Computed values

With PBEsol+DMFT at 600 K with a fixed double counting, paramagnetic, we obtain for Pd3S4 (#227) a paramagnet's gap by DMFT of 0.0 eV, a mass enhancement by DMFT of 1.07, an electronic heat capacity coefficient γ by DMFT, per formula unit of 5.4 mJ/(mol K²), a largest instantaneous local moment along one axis by DMFT of 1.01 μB and a paramagnet's largest lasting local moment along one axis by DMFT of 0.04 μB. Calculations on TcClF3 (#44) with r2SCAN+rVV10 yield a net moment of 0.00 μB per atom. With r2SCAN+U, we obtain for Ti3Fe3CsF22 (#1) a volume of 20.4 Å³ per atom. With r2SCAN+U, we obtain for OsCrMn2O6 (#146) an energy of formation of -1.83 eV per atom. Calculations on Ni4MgS5 (#82) with r2SCAN+rVV10 yield a volume of 17.5 Å³ per atom. Calculations on CuLu3O5 (#193) with r²SCAN yield a net moment of 0.00 μB per atom. With r2SCAN+rVV10, we obtain for SbTe3 (#229) (no spin) a volume of 31.4 Å³ per atom. With the RPA on the volume (on r2SCAN's orbitals), we obtain for trigonal silver fulminate (AgCNO) (#148) a volume by the RPA of 16.38 Å³ per atom. In experiments on it, the volume is 16.27 Å³/atom (diffraction). Calculations on LuLiO2 (#62) with a fit to the RPA's screening (on r2SCAN's bands) yield an inverse range of the screening of 1.41 Å⁻¹. Calculations on Ta2MoC2 (R3m) with r²SCAN yield an energy of formation of -0.50 eV per atom. Calculations on NbNaO3 (#2) with r²SCAN yield a volume of 16.5 Å³ per atom. Measurements on NbNaO3 (Pbcm) find a volume of 11.92 Å³/atom (diffraction). With r²SCAN, we obtain for IrMgBa2O6 (#186) a volume of 13.8 Å³ per atom. With r²SCAN, we obtain for the (310) surface of Nb3Te (Pm-3n) a surface energy of 1.93 J/m². With r2SCAN+U, we obtain for R-phase FeBiO3 a largest atomic moment of 3.89 μB, a magnetisation of 0.00 T and a lead of parallel spins over the best other order of -210 meV per magnetic atom. When it is measured, the ordered moment is 3.7 μB (perovskite, for Fe, neutron diffraction). When FeBiO3 (R3c) is measured, the saturation magnetisation is 0.01488 T (film, 298 K, weak ferromagnetism, maximum field 2387 kA/m). Calculations on cubic SrTiO3 (Pm-3m) with HSE yield a computed least direct gap of 3.71 eV and a computed band gap with spin-orbit coupling of 3.32 eV. When it is measured, the smallest direct gap is 3.75 eV (perovskite, ellipsometry) and the band gap is 3.2 eV (bulk). With r²SCAN, we obtain for Zr3BaO4N2 (#12) a density of 4.70 g/cm³, an energy above competing phases of 185 meV/atom and a cohesive energy of 6.82 eV/atom. With r2SCAN+U+rVV10, we obtain for SnZrNiO6 (#102) a net moment of 0.00 μB per atom. With r²SCAN, we obtain for In3YO6 (#5) an energy of formation of -2.34 eV per atom. With GGA-PBEsol, we obtain for Ni3FeGe4 (#6) a density of 8.33 g/cm³, an energy above competing phases of 8 meV/atom and a states at Fermi level of 0.37 per eV per atom. Calculations on Sc4MoN4 (I4/m) with r²SCAN yield a net moment of 0.00 μB per atom. With r²SCAN, we obtain for a (0001)-oriented surface of GaCr2Ti2C3 (#194) a surface energy of 1.93 J/m². Calculations on Ca2Bi2(PO4)3Cl (P1) with r2SCAN+rVV10 yield an energy of formation of -2.52 eV per atom. With PBEsol+DMFT at 600 K with J = 0.35 eV and a fixed double counting, we obtain for NbCrC2 (R-3m) (j: 0.35, double counting: fixed, bands: pbesol, kelvin: 600) a magnetic ions' share of the states at the poorer edge of the gap by DMFT, taken as 0 if there is no gap or a wide band sets it of 0.00 %. With r²SCAN, we obtain for InMo2Ti (#129) a volume of 17.8 Å³ per atom.